| Formula | Symmetry | Case | Method | Remark | εs | experiment |
|---|---|---|---|---|---|---|
| K2TeO3 | P-3, No. 147 | - | DFT (PBEsol) | - | 7.2 | - |
| 3R-MoS2 | R3m | -3% biaxial strain in the (0001) plane | PBE+D3(BJ) | - | 12.8 | unstrained MoS2 (2H, P63/mmc): static permittivity 6.28 (along c, infrared reflectivity) |
| CdZn2S2Se | P3m1, No. 156 | lattice fixed to that of MgZn2S2Se | DFT (PBEsol) | - | 9.5 | - |
| 2H-SnS2 | P-3m1 | -3% uniaxial strain along [11-20], other dimensions held | PBE+D3(BJ) | - | 15.5 | unstrained SnS2 (P-3m1): static permittivity 6.2 (along c) |
| MgZnO2 | R3m, No. 160 | +2.4% axial strain in the [11-20] direction | DFT (PBE) | - | 8.0 | - |
| Al3SbAs2 | P3m1 | - | DFT (PBEsol) | doubtful | 12.5 | - |
| h-BN-type MgO | - | - | DFT (PBE) | - | 7.4 | MgO (Fm-3m): static permittivity 9.64 (295 K, from infrared oscillator fit, infrared reflectivity fit) |
| Cd3ZnS3Se | R3m, No. 160 | - | DFT (PBEsol) | doubtful | 10.4 | - |
| K2NaAlF6 | Fm-3m, No. 225 | - | DFT (r2SCAN) | - | 6.1 | - |
| InAlO3 | P6_3/mmc, No. 194 | -1% axial strain in the [0001] direction | DFT (PBEsol) | - | 10.3 | - |
| CdI2-type HfS2 | - | +2% axial strain in the [1-100] direction | PBE+D3(BJ) | - | 30.7 | unstrained HfS2 (CdI2 type, P-3m1): static permittivity 20.5 (in the basal plane, 298 K, infrared reflectance) |
| anti-CdCl2-type Cs2O | - | (0001)-plane biaxial strain: +2.4%, cell clamped out of plane | DFT (r2SCAN) | - | 11.5 | - |